DFT results

gamma′-trinickel aluminide (Pm-3m, No. 221) by DFT (r2SCAN) → C44 153.8 GPa, maximum site-projected spin moment 0.344 μB, Poisson's ratio (Voigt–Reuss–Hill average) 0.284, speed of sound (longitudinal, polycrystalline) 6.636 km s⁻¹, transverse sound velocity v_t of the polycrystalline aggregate 3.643 km s⁻¹, Debye temperature from elastic wave velocities 544.3 K [observed: C44 125 GPa (quoted from Yoo), ordered moment 0.075 μB (cubic Cu3Au type (L1_2), for Ni, magnetisation), Poisson's ratio 0.308 (γ', polycrystalline average), Debye temperature 360 K (X-ray diffraction)]
Ni2ZrSi2 (I4/mmm, No. 139), substitutional gold on the nickel site, 1-in-10 replacement by DFT (r2SCAN) → unit-cell parameter a 3.775 Å, unit cell dimension c 9.755 Å, average bond length at the dopant site (4 nearest neighbors) 2.412 Å, relative change in volume per atom 2.529 %
Zn2Ag2CaBa (P-3m1, No. 164), (11-20) surface, slab thickness = 4.7 Å by hybrid DFT (HSE06) (remark: doubtful) → electronic density of states near the Fermi level (within about 0.2 eV) 0.690 states/eV per atom
RhIrTiMg (F-43m, No. 216), neutral titanium-on-iridium antisite, simulation box of 32 atoms by DFT (r2SCAN) → electronic density of states near the Fermi level (within about 0.4 eV) 0.421 states/eV per atom